Q: What does CHGNet 0.3.0 (machine-learned potential) give for zinc-blende InSb (F-43m) (+1% uniaxial strain along [001])?
A: The volume is 37 Å³/atom.
In experiments on unstrained InSb (F-43m), the volume is 33.85 Å³/atom (diffraction).

Task: estimate the PET-MAD-S 1.6 (machine-learned potential) result for NbSiC₂ (P3m1) (+1% (0001) biaxial strain).
Answer: volume 12 Å³/atom

Q: What does GFN1-xTB (tight binding) give for PtW₃S₂Se₆ (P3m1)?
A: The volume is 18 Å³/atom.

Task: estimate the DFT (PBEsol) result for Co₂P (Pnma) (+2.4% (100) biaxial strain).
Answer: volume 10 Å³/atom
Measurements on unstrained Co2P (Pnma) find a volume of 10.92 Å³/atom (diffraction).